At the r2SCAN+rVV10 level, Mn3SiSe5 (space group P21/c) shows a largest atomic magnetic moment of 4.29 μ_B, a μ0M of 0.00 T and an energetic preference for ferromagnetism over the lowest-lying alternative ordering of -92 meV per magnetic atom.

At the r2SCAN+U level, Cu2ZnO3 (space group F222) shows a shear modulus G of 27 GPa and a modulus of elasticity in tension of 75 GPa.

At the r²SCAN level, Mn2Ga6P (space group P222_1) shows a formation energy per atom of -0.17 eV per atom.

According to r2SCAN+U, RhVOF4 (space group P-1) has a formation energy per atom of -2.35 eV per atom.

According to r2SCAN+U, iron(III) fluoride (space group Pmmn) has a net spin moment of 0.00 μB/atom.

At the r²SCAN level, MgSc2TaS6 (space group Imma) shows a theoretical electronic band gap of 0.28 eV.

According to r²SCAN, Co2RuIr (space group I-4m2) has a net spin moment of 1.02 μB/atom.

At the derived from diffusion Monte Carlo on cohesion (with LDA's fixed nodes) and from the RPA on formation and cohesion (on r2SCAN's orbitals) level, Si3B22C4 (space group P1) shows a RPA underbinding in the cohesive energy of 0.41 eV per atom.

At the r²SCAN level, ScHf3N5 (space group Cm) shows a theoretical density of 9.32 g/cm3, a formation energy ΔEcp relative to the most competing phases of 41 meV per atom and an atomization energy per atom of 7.13 eV per atom.

According to r2SCAN+U, Mn3Fe9O16 (space group P2) has a largest atomic magnetic moment of 4.12 μ_B, a μ0M of 0.73 T and an energetic preference for ferromagnetism over the lowest-lying alternative ordering of -251 meV per magnetic atom.

According to LAK, KSb (space group P2_1/c) has an average volume per atom of 39.6 Å3/atom. Experimentally, KSb (P21/c) has a volume of 37.95 Å³/atom (diffraction).

At the r²SCAN level, Zr2AuIn2 (space group P-4m2) shows an average volume per atom of 21.8 Å3/atom.

At the r²SCAN level, KCl4F5 (space group I4/m) shows a net spin moment of 0.00 μB/atom.

According to AFQMC on cohesion (against r2SCAN), AlSiCN (space group Pna2_1) has an AFQMC correction to E_coh of 0.04 eV per atom.

According to r2SCAN+U, KNa2Tl5Co4W4O20 (space group P1) has a shear modulus G of 11 GPa and a modulus of elasticity in tension of 30 GPa.

According to r2SCAN+U, Cu4BeO5 (space group I-4m2) has a bulk modulus B0 of 176 GPa.